DFT results

crystal  space group  case  functional  remark  result  experiment
CsKIn2O2  Cm  -  DFT (PBEsol)  -  atomic volume 24.9 Å^3/atom  -
As1 Ca4 Cl1 Se2  I4/mmm, #139  -  PET-MAD-S 1.6 (machine-learned potential)  -  atomic volume 26.2 Å^3/atom  -
Al4 Br1 Cl1 I2 S4  P1, #1  -  r2SCAN+D3(BJ)-ATM  -  directionally averaged hole effective mass (harmonic mean) 0.732 mₑ  -
LiNbO3-type ZnSnO₃  R3c, #161  (11-20) biaxial strain, ε = +3%  EV93  -  relative permittivity ε_r (electronic contribution, averaged over directions) 4.575; polarization-averaged long-wavelength refractive index 2.139  -
Hf2 Mo1 Ni2 V1 Zr2  I4mm, #107  -  DFT (PBEsol)  -  atomic volume 16.6 Å^3/atom  -
Cu2 Li1 Si1  Fm-3m, #225  -  DFT-LDA  without LO-TO splitting  highest Γ-point phonon frequency 460 cm⁻¹  -
Ag1 Co2 Y1  P4/mmm, #123  -  DFT (PBEsol)  -  near-Fermi-level density of states (DOS, window half-width ≈ 0.2 eV) 1.096 states/eV per atom; Fermi velocity averaged over the Fermi surface 2.257 10⁵ m/s; spin polarisation near the Fermi level -86.04 %; G_Hill 55.27 GPa; Young's modulus E in the Hill approximation 144.5 GPa; c11 187.0 GPa  -
Ga4 Ge3 O14 Si1  R-3m, #166  -  DFT (PBEsol)  -  calculated bandgap energy 1.05 eV  -
Cu2 In1  I4/mmm, #139  -  DFT-LDA  -  calculated bandgap energy 0.00 eV  -
Ca2LaTaO6  C2/m  -  DFT (r2SCAN)  without LO-TO splitting  highest Γ-point phonon frequency 774 cm⁻¹  -
Au1 Ca1 Li1  Imm2, #44  external pressure of 4.5 GPa  BEEF-vdW  -  calculated bandgap energy 0.00 eV  Au1 Ca1 Li1 (Pnma) at ambient pressure: band gap 0 eV (metallic, no gap)
Ir1 Ni1 Ru1  I4mm, #107  -  optB88-vdW  -  formation energy from the elements 0.05 eV atom⁻¹  -
Al1 Ga2 La3 Mg3 Si3  C2, #5  -  HSEsol  -  calculated bandgap energy 0.00 eV  -
PbBr2  P3m1  -  r2SCAN+rVV10  -  softest optical mode frequency at q = 0 (negative if unstable) 15.59 cm⁻¹  -
Ca1 Mg2 Sb2  P-3m1, #164  (0001) biaxial strain, ε = +3%  DFT (PBEsol)  -  directionally averaged hole effective mass (harmonic mean) 0.187 mₑ; strain energy E_s 14.04 meV atom⁻¹; avg. in-plane stress (+ = tension) 2.585 GPa  -
KLiS  P-6m2  -  optPBE-vdW  -  calculated min. direct gap 2.634 eV  -
Nb1 Ti2  I4/mmm, #139  -  DFT (r2SCAN)  -  near-Fermi-level density of states (DOS, window half-width ≈ 0.2 eV) 1.652 states/eV per atom; Fermi velocity averaged over the Fermi surface 2.831 10⁵ m/s; directionally averaged bare plasma frequency 5.117 eV; Drude plasma frequency for light polarized in the basal plane 4.993 eV; c-axis unscreened plasma energy 5.357 eV; ρ_0λ averaged over transport directions 6.490 10⁻¹⁶ Ω m²  -
TlAgCd2F4Cl2  I4mm  at 1 GPa  RS-DDH+SOC  -  calculated bandgap energy 3.84 eV  -
Hg1 Li2 Se2 Si1 Te2  Fmm2, #42  +3.6% [010]/[100] shear strain  DFT (PBEsol)  -  strain energy E_s 0.871 meV atom⁻¹; σ_shear 0.293 GPa  -
RbTaOI2Br2  C2  -  r2SCAN+D3(BJ)  -  mean shortest distance from Br to any other atom 2.543 Å; mean shortest distance from I to any other atom 2.778 Å  -
Al2 Cu4 Ti1 Zn1  P4/mmm, #123  -  DFT (PBEsol)  without LO-TO splitting  highest Γ-point phonon frequency 329 cm⁻¹  -
Be1 Cd1 Mg2 Te4  P-42m, #111  -  SevenNet-l3i5 (machine-learned potential)  -  G_Hill 15.22 GPa; Young's modulus E in the Hill approximation 40.41 GPa; highest Γ-point phonon frequency of the simulation cell 334.1 cm⁻¹; mixing energy relative to BeCd₃Te₄ and BeMg₃Te₄ in the P-43m structure 0.524 meV atom⁻¹; ν (Hill average) 0.328; longitudinal acoustic velocity (polycrystalline average) 3.664 km/s  -
Cu1 In1 S2  P-4m2, #115  keeping the CuInSe₂ lattice  HSE12s  -  calculated min. direct gap 1.030 eV  unstrained Cu1 In1 S2 (chalcopyrite, I-42d): band gap 1.54 eV (298 K)
AlB2-type ZrB₂  -  (10-10) biaxial strain, ε = -1%  MACE-MPA-0 (machine-learned potential)  -  atomic volume 10.3 Å^3/atom  unstrained ZrB2 (P6/mmm): volume 10.18 Å³/atom (diffraction)
Cu5Ge  R32  -  DFT (PBEsol)  -  intrinsic resistivity at 300 K 8.6 μΩ·cm  -
Mn1 Pt4 V1 Zr2  Cmmm, #65  -  PET-OMat-S (machine-learned potential)  -  compression modulus 136 GPa  -
Ag1 Cu1 Hf1 Pt1  I-4m2, #119  -  DFT (PBEsol)  -  intrinsic resistivity at 300 K 30.1 μΩ·cm  -
Cu2 Mg1 S4 Sn1  P-42m, #111  -  DFT (r2SCAN)  -  formation energy from the elements -0.75 eV atom⁻¹  -
Cu3 Nb2  Immm, #71  keeping the Nb₂Pd₃ lattice  SevenNet-0 (machine-learned potential)  -  softest optical mode frequency at q = 0 (negative if unstable) 54.40 cm⁻¹  -
Rh5 Ti1  Cmmm, #65  -1% [001] uniaxial strain  DFT-LDA  -  near-Fermi-level density of states (DOS, window half-width ≈ 0.2 eV) 1.044 states/eV per atom; strain energy E_s 1.214 meV atom⁻¹; uniaxial stress σ (positive in tension) -2.952 GPa  -
O3 Pb1 Sn1  R-3, #148  -  DFT (r2SCAN)  without LO-TO splitting  highest Γ-point phonon frequency 642 cm⁻¹  -
ordered Hf₀.₅Zr₀.₅O₂  I4₁/a, #88  -  DFT (PBEsol)  -  calculated bandgap energy 4.26 eV  -